Computed values

Formula; Symmetry; Case; Method; Result; experiment
AgIn2Sn2; Fmm2; -; PBEsol; "lattice constant a 3.553 Å; lattice constant b 5.316 Å; lattice constant c 25.41 Å; density 7.956 g/cm³; mean distance to the nearest neighbour 3.001 Å; shortest distance from Ag to its first shell of neighbours 2.861 Å"; -
2H-MoSe2; -; at 1 GPa; rev-vdW-DF2; "lattice constant a 3.291 Å; lattice constant c 12.82 Å; density 7.010 g/cm³; mean distance to the nearest neighbour 2.535 Å"; "MoSe2 (2H hexagonal, P63/mmc) at ambient pressure: a = 3.289, c = 12.96 Å (single crystal, single-crystal XRD); MoSe2 (2H, P63/mmc) at ambient pressure: density 6.9 g/cm³"
ZnN2O6; Pa-3; +3% uniaxial strain along [111]; PBEsol; "lattice constant a 7.519 Å; density 2.962 g/cm³; mean distance to the nearest neighbour 1.349 Å; shortest distance from N to its first shell of neighbours 1.254 Å; longest distance from N to its first shell of neighbours 1.256 Å; mean transverse strain -0.826 %"; -
AlVC2; P3m1; -; PBEsol; "lattice constant a 3.398 Å; lattice constant c 8.363 Å; density 4.049 g/cm³; mean distance to the nearest neighbour 1.974 Å"; -